Calculated properties

At the GW (G0W0@PBE) level, GeSi3O8 (space group Cmmm, orthorhombic) (+3.38% shear strain between [010] and [001]) shows a computed energy gap of 6.60 eV.
According to DFT (LDA), Ta2Nb3N5 (tantalum niobium nitride) (space group R-3m, rhombohedral) has a formation energy from the elements of -1.59 eV per atom.
According to PET-MAD-S 1.6 (machine-learned potential), Cd4SSe2Te (space group P3m1, trigonal) has an average volume per atom of 29.4 Å³/atom.
According to revPBE, In2AlAs3 (indium aluminum arsenide) (space group Imm2, orthorhombic) (remark: without LO-TO splitting) has a highest Γ-point phonon frequency of 330 1/cm.
According to DFT-PBE, Cu5CoSn2 (space group Pmm2) has a density of states at the Fermi level of 0.560 states/eV per atom.
According to DFT-PBE, B2 YAg has a bulk elastic modulus of 67 GPa. Experiment gives it a bulk modulus of 70.1 GPa (single crystal, from measured single-crystal elastic constants).
According to rev-vdW-DF2, Zn4SeTe3 (space group P4mm, tetragonal) has a harmonic average of the effective mass of holes over crystal directions of 0.260 m_0.
According to MS2, BaPbHf2O6 (space group P4/mmm) has a computed smallest direct gap of 3.858 eV.
According to DFT (LDA), Ga3P2As (space group Imm2, orthorhombic) has an average volume per atom of 20.4 Å³/atom.
According to PBE+U, KNaCrO3 (potassium sodium chromium oxide) (space group C2/c, monoclinic) has a lattice parameter along the a axis of 5.772 Å, a lattice parameter b of 11.05 Å, a unit-cell edge length c of 5.468 Å and a cell angle beta (conventional cell) of 100.6 deg.
According to DFT-PBE, SnSiGe2 (space group I-42d) (-1% uniaxial strain along [001]) has a ⟨ε_⊥⟩ of 0.288 %.
According to PET-OMat-S (machine-learned potential), the Rh-Ni-Cu-Al compound RhNi2Cu2Al5 (space group Cm, monoclinic) (+1.5% shear strain between [001] and [010]) has a total energy per atom referenced to zero strain of 0.567 meV atom⁻¹ and a shear stress τ of 0.881 GPa.